| Compound | Symmetry | Case | Method | Remark | Result | expt. |
|---|---|---|---|---|---|---|
| ordered MnS0.5Se0.5 | #12 | +1.6% strain applied along the [001] axis | DFT (LDA) | doubtful | me* 0.80 m_e | - |
| Pd2Co3 | R-3m | +1.6% biaxial strain in the (001) plane | PET-OMat-S (machine-learned potential) | - | energy relative to the unstrained structure 7.313 meV/atom; mean in-plane normal stress in the tension-positive convention 5.465 GPa | - |
| Sn2PbSi | #25 | +1.5% biaxial (001) strain at constant perpendicular cell length | DFT (PBE) | doubtful | N(E) within ~0.2 eV of EF 0.151 states/eV per atom | - |
| ordered MoSe0.25Te1.75 | #6 | - | rVV10 | - | me* 0.64 m_e | - |
| TaNb3CP3 | #160 | - | MACE-MPA-0 (machine-learned potential) | without LO-TO splitting | maximum zone-center phonon frequency (no LO-TO splitting) 501 cm-1 | - |
| V2InC | #194 | (0001) biaxial strain, ε = +3% | WC | - | theoretical bandgap 0.00 eV | - |
| BaSr2Ge3O9 | #123 | (110) biaxial strain, ε = +4.5% | DFT (LDA) | - | theoretical bandgap 0.00 eV | - |
| wurtzite CdS | P63mc | - | DFT (PBEsol) | - | me* 0.11 m_e | electron mass 0.2 m_e (300 K) |
| cubic BaCl2 | - | - | DFT (PBE) | - | crystallographic density Dx 3.453 g cm⁻³; average nearest-neighbor distance 3.192 Å; a 7.371 Å; avg. NN distance at the Ba site (8 neighbors) 3.192 Å | a = 7.34 Å (diffraction); BaCl2 (orthorhombic, Pnma): density 3.91 g/cm³ |
| Sr4AuInN2 | Amm2 | +1.2% uniaxial strain along [100] | SevenNet-l3i5 (machine-learned potential) | - | atomic volume 25.5 Å³/atom | - |
| Mg2Mn3AlSe8 | R-3m | +2% biaxial strain in the (11-20) plane | MACE-MPA-0 (machine-learned potential) | - | energy relative to the unstrained structure 5.327 meV/atom; mean in-plane normal stress in the tension-positive convention 1.832 GPa | - |
| ordered Mg0.5Zn0.5 | #187 | +1.5% biaxial (0001) strain at constant perpendicular cell length | DFT (PBEsol) | - | theoretical bandgap 0.00 eV | unstrained Mg0.5Zn0.5 (oP4 (AuCd type), Pmma): band gap 0 eV (a metal, no gap) |